First-principles data

At the r2SCAN level, Bi substituting for Mg in MgAu2F8 in P21/c (1 in 4) shows a lattice constant a of 5.665 Å, a lattice constant b of 5.482 Å, a lattice constant c of 11.05 Å, a mean distance from the doped site to its 6 nearest neighbours of 2.328 Å and a change in volume per atom of 4.011 %. At the r2SCAN level, chromium on the iron site (Cr_Fe) in Mn2FeCo in #25 (site fraction 1/8) shows a lattice constant a of 2.442 Å, a lattice constant b of 3.895 Å, a lattice constant c of 4.267 Å, a mean distance from the doped site to its 12 nearest neighbours of 2.442 Å and a change in volume per atom of 0.482 %. At the r2SCAN level, cadmium on the magnesium site (Cd_Mg) in Mg2ScNi9 in #166 (site fraction 1/6) shows a lattice constant a of 4.742 Å, a lattice constant c of 23.40 Å, a mean distance from the doped site to its 15 nearest neighbours of 2.828 Å and a change in volume per atom of 0.313 %. At the r2SCAN level, FeSb4 in C2221 shows a lattice constant a of 6.026 Å, a lattice constant b of 12.19 Å and a lattice constant c of 6.575 Å. According to r2SCAN, Si substituting for Ge (site 1 of 2) in YGe2NbO8 in I-4m2 (1 in 8) has a lattice constant a of 6.768 Å, a lattice constant c of 6.196 Å, a mean distance from the doped site to its 4 nearest neighbours of 1.647 Å and a change in volume per atom of -0.875 %. At the r2SCAN level, TaIrZn2 in #216 shows a lattice constant a of 6.182 Å. At the r2SCAN level, germanium on the gallium site (Ge_Ga) in Sc2GaAl2N5 in #166 (site fraction 1/4) shows a lattice constant a of 3.018 Å, a lattice constant c of 36.85 Å, a mean distance from the doped site to its 6 nearest neighbours of 2.058 Å and a change in volume per atom of -0.410 %. According to r2SCAN, nitrogen on the oxygen site (N_O) in NaPt3O4 in #223 (site fraction 1/16) has a lattice constant a of 5.699 Å, a mean distance from the doped site to its 3 nearest neighbours of 1.942 Å and a change in volume per atom of -0.017 %. At the r²SCAN+D3(BJ) level, antimony on the selenium site (Sb_Se) (site 3 of 3) in ordered WSe1.5Te0.5 in #187 (site fraction 1/18) shows a lattice constant a of 3.366 Å, a lattice constant c of 26.66 Å, a mean distance from the doped site to its 3 nearest neighbours of 2.732 Å and a change in volume per atom of 0.599 %. At the r2SCAN level, Ga2SeTe2 in #8 shows a lattice constant a of 7.265 Å, a lattice constant b of 12.22 Å, a lattice constant c of 4.145 Å, a density of 5.207 g/cm³, a mean distance to the nearest neighbour of 2.474 Å and a mean distance from Se to its 2 nearest neighbours of 2.357 Å. At the r2SCAN level, Lu2Sn2O7 in Fd-3m shows a lattice constant a of 10.32 Å, a density of 8.447 g/cm³, a mean distance to the nearest neighbour of 2.099 Å and a mean distance from Sn to its 6 nearest neighbours of 2.048 Å. As measured, it has a = 10.294 Å (pyrochlore). At the r2SCAN level, In3AlP2Sb2 in #42 shows a lattice constant a of 8.609 Å, a lattice constant b of 8.688 Å and a lattice constant c of 12.27 Å. According to PBEsol, Ga substituting for Zn in EuZn2Sb2 in P-3m1 (under -2% of biaxial strain in the (0001) plane (on the ordered crystal's own axes), 1 in 12) has a lattice constant a of 4.388 Å, a lattice constant c of 7.385 Å, a mean distance from the doped site to its 4 nearest neighbours of 2.698 Å and a change in volume per atom of -0.099 %. At the HSE06 level, antimony on the phosphorus site (Sb_P) (4-fold site) in MgP4 in #14 (site fraction 1/32) shows a lattice constant a of 5.203 Å, a lattice constant b of 5.121 Å, a lattice constant c of 7.590 Å, a mean distance from the doped site to its 2 nearest neighbours of 2.474 Å and a change in volume per atom of 2.001 %. At the r2SCAN level, Nb substituting for Ta in Ta2Pd9Te in P4/mmm (1 in 4) shows a lattice constant a of 3.958 Å, a lattice constant c of 12.21 Å, a mean distance from the doped site to its 12 nearest neighbours of 2.774 Å and a change in volume per atom of 0.044 %. According to r2SCAN, Mg6ZnIn2 in #189 has a lattice constant a of 8.099 Å and a lattice constant c of 3.397 Å. According to HSE06, SrHOI in #12 has a lattice constant a of 12.24 Å, a lattice constant b of 4.401 Å, a lattice constant c of 7.644 Å and a β of the conventional cell of 109.0 °. At the PBEsol level, strontium on the lanthanum site (Sr_La) in LaAg4Zn in #216 (site fraction 1/4) shows a lattice constant a of 7.803 Å, a mean distance from the doped site to its 16 nearest neighbours of 3.297 Å and a change in volume per atom of 0.443 %. At the r2SCAN level, K2PdS2 in Immm shows a lattice constant a of 3.614 Å, a lattice constant b of 7.142 Å and a lattice constant c of 9.365 Å. At the r2SCAN level, a 2D sheet of CaFAt shows a lattice constant a of 4.065 Å and a height between the outermost atoms of 5.997 Å. According to HSE06, germanium on the silicon site (Ge_Si) (site 5 of 5) in ordered Sn0.125Si0.875C in #25 (doped with 14.3% germanium) has a lattice constant a of 3.150 Å, a lattice constant b of 6.308 Å, a lattice constant c of 8.931 Å, a mean distance from the doped site to its 4 nearest neighbours of 1.973 Å and a change in volume per atom of 1.749 %. According to r2SCAN, LaN2 in #139 has a lattice constant a of 3.731 Å and a lattice constant c of 6.234 Å. At the r2SCAN level, Cd6S5Se in Cm shows a lattice constant a of 7.257 Å, a lattice constant b of 4.193 Å, a lattice constant c of 20.66 Å, a density of 4.861 g/cm³, a mean distance to the nearest neighbour of 2.556 Å and a mean distance from Cd to its 4 nearest neighbours of 2.567 Å. At the r2SCAN level, Mn12Ge5 in R32 shows a lattice constant a of 7.104 Å and a lattice constant c of 16.96 Å. At the r2SCAN level, CuGePS in #160 shows a lattice constant a of 3.747 Å, a lattice constant c of 18.46 Å, a density of 4.420 g/cm³, a mean distance to the nearest neighbour of 2.215 Å and a shortest distance between two atoms of 2.210 Å. According to r2SCAN, RhPdAgIn in #216 has a lattice constant a of 6.386 Å. At the PBEsol level, CsSmS2 in #166 shows a lattice constant a of 4.155 Å, a lattice constant c of 23.62 Å, a density of 4.902 g/cm³, a mean distance to the nearest neighbour of 2.964 Å and a shortest distance between two atoms of 2.797 Å. In experiments on it, a = 4.161, c = 24.072 Å. At the r²SCAN+D3(BJ) level, TiSe2O6 in #146 shows a lattice constant a of 4.903 Å. At the r²SCAN+rVV10 level, gallium on the tin site (Ga_Sn) in PbSnTe2 in #38 (site fraction 1/6) shows a lattice constant a of 4.561 Å, a lattice constant b of 4.512 Å, a lattice constant c of 12.60 Å, a mean distance from the doped site to its 5 nearest neighbours of 3.049 Å and a change in volume per atom of -1.212 %. According to r2SCAN, cadmium on the indium site (Cd_In) in La4RhIn in #15 (site fraction 1/4) has a lattice constant a of 9.023 Å, a lattice constant b of 14.57 Å, a lattice constant c of 6.267 Å, a mean distance from the doped site to its 10 nearest neighbours of 3.505 Å and a change in volume per atom of -0.238 %. According to HSE06, NbVO5 in #11 has a lattice constant a of 4.079 Å, a lattice constant b of 3.691 Å, a lattice constant c of 12.20 Å, a density of 4.050 g/cm³, a mean distance to the nearest neighbour of 1.747 Å and a β of the conventional cell of 90.55 °. According to r2SCAN, magnesium on the zinc site (Mg_Zn) (8-fold site) in Ru9Zn7Sb8 in #225 (site fraction 1/7) has a lattice constant a of 11.94 Å, a mean distance from the doped site to its 8 nearest neighbours of 2.578 Å and a change in volume per atom of 0.854 %.